First-principles data

orthorhombic SrBi₂Ta₂O₉ [#36] by r²SCAN+rVV10 → volume per atom 13.6 Å³/atom; vs measured: volume 13.64 Å³/atom (diffraction)
SrPdSi [P213] by r2SCAN → volume per atom 23.2 Å³/atom
Sr₄Ti₃Nb₂O₁₅ [#166] by r2SCAN → volume per atom 12.6 Å³/atom
NbNi3 [Pmmn] by r²SCAN+rVV10 → volume per atom 11.9 Å³/atom; vs measured: volume 12.44 Å³/atom (diffraction)
CeMoO₄ [#15] by r2SCAN → volume per atom 13.1 Å³/atom
BaB₄S₇ [#31] by r²SCAN+rVV10 → volume per atom 16.5 Å³/atom
ordered Sn₀.₈₇₅Ge₀.₁₂₅O₂ [#71] by r2SCAN → volume per atom 11.7 Å³/atom
TiTeS [P-3m1] by r²SCAN+rVV10 → volume per atom 22.9 Å³/atom